Simulation summary

TbMnO3 (Pnma); PBE0; formation energy: -2.9 eV per atom
D022 VAl3 (I4/mmm); HSE06 hybrid DFT; formation energy: -0.4 eV per atom; vs measured: formation enthalpy = -111 kJ/mol (at 298 K, by calorimetry)
alpha-strontium monoaluminate; r2SCANh; formation energy: -3.3 eV per atom; vs measured: formation enthalpy = -2325 kJ/mol, or -3.442 eV/atom (298 K, Barin's thermochemical tables)
monocalcium gallate (CaGa2O4) (Pna21, No. 33); B3LYP; formation energy: -2.4 eV per atom
Re3B (Cmcm, No. 63); RPBE; formation energy: -0.2 eV per atom
K3YF6 (P21/c); r2SCAN0; formation energy: -3.6 eV per atom
tetragonal bismuthyl iodide; vdW-DF-cx; formation energy: -1.0 eV per atom
dodecacalcium hepta-aluminate (Ca12Al14O33) (I-4, No. 82); rev-vdW-DF2; formation energy: -3.2 eV per atom; vs measured: Ca12Al14O33 (I-43d): formation enthalpy = -19414 kJ/mol (298 K)
rocksalt calcium monotelluride (Fm-3m, No. 225); HSE06+D3; formation energy: -1.9 eV per atom; vs measured: formation enthalpy = -263.6 kJ/mol (B1, 298.15 K)
CdI2-type magnesium diiodide (P-3m1, No. 164); PBE+D3; formation energy: -1.1 eV per atom; vs measured: formation enthalpy = -364.1 kJ/mol (quoted from a thermochemical compilation)
FeB-type YPt (Pnma); HSEsol; formation energy: -1.4 eV per atom; vs measured: formation enthalpy = -208 kJ/mol (powder, direct synthesis calorimetry at 1473 K)
uranium disilicide (USi2) (I41/amd, No. 141); PBE0; formation energy: -0.6 eV per atom; vs measured: formation enthalpy = -131 kJ/mol (direct-reaction calorimetry)
chalcopyrite cadmium germanium diarsenide (I-42d, No. 122); PBE0; formation energy: -0.1 eV per atom; vs measured: formation enthalpy = -64.8 kJ/mol
DyCuGe (P63mc, No. 186); HSE06+D3; formation energy: -0.8 eV per atom
LuFe2O4 (R-3m, No. 166); HSEsol; formation energy: -2.4 eV per atom
L12 ScRh3; LAK; formation energy: -0.6 eV per atom; vs measured: formation enthalpy = -206.8 kJ/mol (powder, direct synthesis calorimetry)